Computed values

HSE06 hybrid DFT gives Rh2Mg2Ge (C2/m) a theoretical band gap of 0.00 eV. HSE06+D3(BJ) gives CuGaSe2 (Pm) (at 0.5 GPa) (remark: doubtful) a theoretical band gap of 0.89 eV. When CuGaSe2 (chalcopyrite) at ambient pressure is measured, the band gap is 1.7 eV (approximate). DFT-LDA gives NaCl-type MgTe a theoretical band gap of 0.34 eV. As measured, MgTe (phase not stated) has a band gap of 3.5 eV (approximate value). r2SCAN meta-GGA gives Cr2FeCo3Ga2C2 (Fmmm) a theoretical band gap of 0.00 eV. HSE06 hybrid DFT gives AlNb2C (R-3m) a theoretical band gap of 0.00 eV. In experiments on AlNb2C (MAX phase), the band gap is 0 eV (metallic, no gap). PBEsol+D3(BJ) predicts that NaCuS (F-43m) has a theoretical band gap of 0.29 eV. PBEsol+D3(BJ) predicts that AlSbSiSe (P3m1) has a theoretical band gap of 0.19 eV. HSE06 hybrid DFT predicts that ZnSrO2 (Pnma) has a theoretical band gap of 3.86 eV. Experimentally, ZnSrO2 (Pnma) has a band gap of 3.95 eV (nanostructure, optical absorption edge).